{"formula": "CoAsTe", "sg": "Pbca", "xc": "r²SCAN", "calculated SOC-corrected minimum direct gap [eV]": 0.32}
{"formula": "ZnAu₂F₈", "sg": "C2/m", "xc": "r2SCAN+rVV10", "calculated SOC-corrected minimum direct gap [eV]": 1.91}
{"formula": "LiHgAsCl₆", "sg": "C2", "xc": "r2SCAN+rVV10", "calculated SOC-corrected minimum direct gap [eV]": 2.69}
{"formula": "Na₂PbHf₃O₈", "sg": "R3m", "xc": "r²SCAN", "calculated SOC-corrected minimum direct gap [eV]": 3.75}
{"formula": "Ba3SbAs", "sg": "P21/c", "xc": "r2SCAN+rVV10", "calculated SOC-corrected minimum direct gap [eV]": 0.90}
{"formula": "NaTlHgCl₄", "sg": "P2₁/m", "xc": "r2SCAN+rVV10", "calculated SOC-corrected minimum direct gap [eV]": 3.00}
{"formula": "RaCa₆O(PO₄)₄", "sg": "R3̄m", "xc": "r²SCAN", "calculated SOC-corrected minimum direct gap [eV]": 4.98}
{"formula": "CsK₂PaF₈", "sg": "I4̄m2", "xc": "r²SCAN", "calculated SOC-corrected minimum direct gap [eV]": 4.78}
{"formula": "Ag₂SbBS₄", "sg": "Pmn2₁", "xc": "r²SCAN", "calculated SOC-corrected minimum direct gap [eV]": 1.44}
{"formula": "Ba₃Pa₂O₅N₂", "sg": "I4/mmm", "xc": "r²SCAN", "calculated SOC-corrected minimum direct gap [eV]": 2.17}
{"formula": "Hg₂Mo₅O₁₆", "sg": "P2/c", "xc": "r²SCAN", "calculated SOC-corrected minimum direct gap [eV]": 2.65}
{"formula": "Ba₂As₂TeO₉", "sg": "P1̄", "xc": "r²SCAN", "calculated SOC-corrected minimum direct gap [eV]": 4.25}
{"formula": "Nb3SeI6Cl", "sg": "P3m1", "xc": "r2SCAN+rVV10", "calculated SOC-corrected minimum direct gap [eV]": 0.58}
{"formula": "CsCuWS4", "sg": "P21/m", "xc": "r2SCAN+rVV10", "calculated SOC-corrected minimum direct gap [eV]": 1.96}
{"formula": "CsYCdTe3", "sg": "Cmcm", "xc": "r2SCAN+rVV10", "calculated SOC-corrected minimum direct gap [eV]": 1.68}
{"formula": "BaSnO₃", "sg": "Pnma", "xc": "r²SCAN", "calculated SOC-corrected minimum direct gap [eV]": 3.04, "experiment": "BaSnO3 (cubic perovskite, Pm-3m): smallest direct gap 3.57 eV (single crystal, 300 K, STEM-EELS)"}